DFT results

HSE06 hybrid DFT predicts that InNiGaF<sub>6</sub> in P312, #149 has a VRH shear modulus G of 14.27 GPa, a VRH-averaged elastic modulus E of 38.10 GPa, a largest local spin magnetic moment μ<sub>spin</sub> of 1.801 μ_B, a Poisson's ratio ν<sub>H</sub> in the Hill approximation of 0.335, a v<sub>L</sub> (polycrystal) of 3.764 km/s and a transverse sound velocity v<sub>t</sub> of the polycrystalline aggregate of 1.876 km/s.

When Cu2ZnSnS4 (I-4) is measured, the volume is 20.02 Å³/atom (293 K, diffraction). DFT-LDA gives Cu<sub>2</sub>ZnSnS<sub>4</sub> in Ama2, #40 a V/N of 19.3 Å³ per atom.

DFT-LDA predicts that NbSn<sub>3</sub>S<sub>2</sub>Se<sub>6</sub> in P2/m, #10 (under uniaxial strain of -1.5% in the [001] direction, other dimensions fixed) has a DOS within ~0.4 eV of E<sub>F</sub> of 0.284 states/eV per atom.

DFT (PBEsol) gives W<sub>2</sub>Ru<sub>7</sub>Co<sub>3</sub> in Pm, #6 a mean bond length between the W site and its 12 nearest neighbours of 2.651 Å.

r2SCAN meta-GGA predicts that TiZr<sub>2</sub>Rh<sub>4</sub>Zn in R-3m, #166 has a heat of formation of -0.81 eV atom⁻¹.

PET-MAD-S 1.6+D3(BJ) (machine-learned potential) predicts that Li<sub>4</sub>Ga<sub>2</sub>Al<sub>2</sub>Se<sub>3</sub>S<sub>5</sub> in P1, #1 has a VRH shear modulus G of 22.77 GPa, a VRH-averaged elastic modulus E of 58.57 GPa, a Poisson's ratio ν<sub>H</sub> in the Hill approximation of 0.286, a v<sub>L</sub> (polycrystal) of 4.950 km/s, a transverse sound velocity v<sub>t</sub> of the polycrystalline aggregate of 2.709 km/s and a Debye temperature from elastic constants of 327.6 K.

r2SCAN meta-GGA predicts that Ti8MgPdZn2 in I4/mmm has a V/N of 16.6 Å³ per atom.

MGGAC predicts that YCuCoGe<sub>2</sub> in I-4m2, #119 has a net magnetization of 0.34 μ_B/atom.

DFT (PBEsol) predicts that CsFe<sub>2</sub>Bi<sub>2</sub> in I4/mmm, #139 has a heat of formation of 0.10 eV atom⁻¹.

WC gives SrCaFeGeO<sub>6</sub> in P4/nmm, #129 (remark: doubtful: it includes the strain energy of another functional's geometry) a heat of formation of -2.18 eV atom⁻¹.

GW (G₀W₀@PBEsol) predicts that Ba2BiTaO6 in R-3 (at 2 GPa) has a strong optical absorption onset E<sub>onset</sub> at 10 μm⁻¹ of 4.130 eV, a power reflection coefficient at 589 nm of 15.04 %, a n at 589 nm of 2.267, a 589 nm extinction coefficient of 0.000, a n at 193 nm of 2.662 and a 193 nm extinction coefficient of 1.424.

DFT (PBEsol) predicts that Ni<sub>7</sub>Mg in Fm-3m, #225 (-1% (001) biaxial strain) has a ΔE vs. the undeformed cell of 1.634 meV per atom and a half-trace of the in-plane stress tensor (compression negative) of -2.372 GPa.

LAK gives CaMgO<sub>4</sub> in R-3, #148 (P-1 ordering, 50% unlike pairs) an orientationally averaged effective hole mass (harmonic average) of 2.037 mₑ.

GLLB-SC gives BeP<sub>2</sub> in P2<sub>1</sub>/c, #14 (+0.5% (010) biaxial strain) an orientationally averaged effective hole mass (harmonic average) of 0.450 mₑ.

B3PW91 gives C<sub>6</sub>H<sub>8</sub>N<sub>10</sub>O<sub>10</sub> in P-1, #2 (-1.6% (010) biaxial strain) a computed bandgap energy of 3.91 eV.

r2SCAN meta-GGA predicts that Hf<sub>2</sub>OsSi<sub>2</sub> in C2/m, #12 (remark: doubtful: it includes the strain energy of another functional's geometry) has a heat of formation of -0.85 eV atom⁻¹.

HSE06 hybrid DFT predicts that In<sub>4</sub>N<sub>2</sub>PSb in Amm2, #38 has a DOS within ~0.2 eV of E<sub>F</sub> of 0.086 states/eV per atom.

HSE06 hybrid DFT gives In6AlSb7 in R3 a heat of formation of -0.23 eV atom⁻¹.

As measured, C10H15N3O8 (P1) at ambient pressure has a volume of 8.78 Å³/atom (291 K, diffraction). rVV10 predicts that C10H15N3O8 in P1 (at 4 GPa) has a V/N of 7.5 Å³ per atom.

MS-PBEl gives MgHf<sub>2</sub>Pt<sub>4</sub>Zn in R-3m, #166 (remark: doubtful: it includes the strain energy of another functional's geometry) a heat of formation of -0.96 eV atom⁻¹.

DFT (PBEsol) predicts that Mg2TeSe5 in C2/c has a heat of formation of -0.51 eV atom⁻¹.

PET-OMat-S (machine-learned potential) gives Cr<sub>3</sub>NbV<sub>2</sub>N<sub>6</sub> in P3m1, #156 a bulk modulus B<sub>0</sub> of 268 GPa.

PET-MAD-S 1.6 (machine-learned potential) predicts that Ba<sub>3</sub>NaTa<sub>4</sub>Ir<sub>4</sub> in I4mm, #107 has a heat of formation of -0.35 eV atom⁻¹.

PET-OMat-S (machine-learned potential) predicts that Pd<sub>3</sub>Zn<sub>8</sub> in C2/m, #12 has a V/N of 14.5 Å³ per atom.